Computed values

PET-OMAD-S+D3(BJ) (machine-learned potential) predicts that ZrMo2Se8 (P-3m1, No. 164) (remark: doubtful: it relaxed to a cell whose proportions differ from the given one's by over 8%; without LO-TO splitting) has an ω_max(Γ) of 366 1/cm.

MACE-MPA-0 (machine-learned potential) predicts that ordered Al0.5Ga0.5 (R-3m, No. 166) ((0001)-plane biaxial strain: -1.5%) (remark: without LO-TO splitting) has an ω_max(Γ) of 216 1/cm.

PET-MAD-S 1.6 (machine-learned potential) predicts that Au2CdSiSe4 (I-42m, No. 121) (remark: without LO-TO splitting) has an ω_max(Γ) of 380 1/cm.

MACE-MPA-0 (machine-learned potential) gives Pb3ZnSe3Te (Pmm2, No. 25) (remark: without LO-TO splitting) an ω_max(Γ) of 159 1/cm.

PBEsol predicts that ScAlO3 (R-3c) (remark: without LO-TO splitting) has an ω_max(Γ) of 753 1/cm.

MACE-MPA-0 (machine-learned potential) predicts that Ru7Cu (Fm-3m, No. 225) (remark: without LO-TO splitting) has an ω_max(Γ) of 187 1/cm.

r2SCAN gives ordered GaTe0.5S0.5 (P4/mmm, No. 123) (remark: without LO-TO splitting) an ω_max(Γ) of 193 1/cm.

EAM (force field) gives FePt6Pd (P4/mmm, No. 123) (remark: without LO-TO splitting) an ω_max(Γ) of 198 1/cm.

PET-OMat-S (machine-learned potential) predicts that Ba2RhPdSn4 (Amm2, No. 38) (remark: without LO-TO splitting) has an ω_max(Γ) of 163 1/cm.

PET-OMat-S (machine-learned potential) predicts that La12NiAuIn4 (P-62m) (remark: without LO-TO splitting) has an ω_max(Γ) of 150 1/cm.

PBEsol predicts that ScTe4 (P4/mcc, No. 124) (remark: without LO-TO splitting) has an ω_max(Γ) of 232 1/cm.

PBEsol gives CuAlTe2 (copper aluminium ditelluride) (P4_2/m, No. 84) (remark: without LO-TO splitting) an ω_max(Γ) of 355 1/cm.

Measurements on unstrained CuCNS (3-layer polytype, R3m) find a highest zone-centre phonon of 2173 cm⁻¹ (powder, Raman). PBEsol gives β-CuCNS (P6_3mc, No. 186) (uniaxial strain ε = -0.8% along [1-100]) (remark: without LO-TO splitting) an ω_max(Γ) of 2197 1/cm.

PET-OMat-S (machine-learned potential) gives FeNi12Ag3 (P4/mmm) (remark: without LO-TO splitting) an ω_max(Γ) of 276 1/cm.

PET-MAD-S 1.6 (machine-learned potential) predicts that Y3Sc3AsTe5 (Cm) (remark: without LO-TO splitting) has an ω_max(Γ) of 249 1/cm.

MACE-MPA-0 (machine-learned potential) gives In2BP2As (Cm, No. 8) (remark: without LO-TO splitting) an ω_max(Γ) of 530 1/cm.

MACE-MPA-0 (machine-learned potential) gives Cd2ZnSe2Te (P3m1, No. 156) (remark: without LO-TO splitting) an ω_max(Γ) of 198 1/cm.

PBEsol predicts that TiHfCr (Imma, No. 74) (remark: without LO-TO splitting) has an ω_max(Γ) of 299 1/cm.

PET-MAD-S 1.6 (machine-learned potential) predicts that BaBi (P-6m2, No. 187) (remark: doubtful; without LO-TO splitting) has an ω_max(Γ) of 98 1/cm.

MACE-MPA-0 (machine-learned potential) predicts that Sn3As2Se6 (P-31m, No. 162) (remark: without LO-TO splitting) has an ω_max(Γ) of 187 1/cm.

MACE-MPA-0 (machine-learned potential) predicts that Y4SiO8 (C2/m, No. 12) (remark: without LO-TO splitting) has an ω_max(Γ) of 918 1/cm.

PET-MAD-S 1.6 (machine-learned potential) predicts that IrAsTe (Pca2_1, No. 29) (remark: without LO-TO splitting) has an ω_max(Γ) of 246 1/cm.

rVV10 predicts that PbNi2Br6 (P-31m, No. 162) (remark: without LO-TO splitting) has an ω_max(Γ) of 179 1/cm.

PET-MAD-S 1.6 (machine-learned potential) predicts that Rh4Zn3Sn (I4/mmm) (remark: without LO-TO splitting) has an ω_max(Γ) of 225 1/cm.

PET-OMat-S (machine-learned potential) gives Hf2InGe (P4/mmm, No. 123) (remark: without LO-TO splitting) an ω_max(Γ) of 202 1/cm.

PBEsol gives Ga2NSb (P3m1) (at 15 GPa) (remark: without LO-TO splitting) an ω_max(Γ) of 626 1/cm.

r2SCAN+rVV10 predicts that NiAu5Ag2 (I4/mmm, No. 139) (remark: without LO-TO splitting) has an ω_max(Γ) of 169 1/cm.

PET-OMAD-S (machine-learned potential) gives Pt2RhAl3 (P4/mmm, No. 123) (remark: without LO-TO splitting) an ω_max(Γ) of 344 1/cm.

PET-OMat-S (machine-learned potential) predicts that SrZnBiH (P3m1, No. 156) (remark: without LO-TO splitting) has an ω_max(Γ) of 1205 1/cm.

PBEsol gives BaGeV2O8 (P-3m1, No. 164) (remark: without LO-TO splitting) an ω_max(Γ) of 988 1/cm.

PBEsol predicts that Lu6Zn4CdSi (Cmmm, No. 65) (remark: without LO-TO splitting) has an ω_max(Γ) of 254 1/cm.

PBEsol gives Mo2Sb3 (R-3c, No. 167) (remark: without LO-TO splitting) an ω_max(Γ) of 249 1/cm.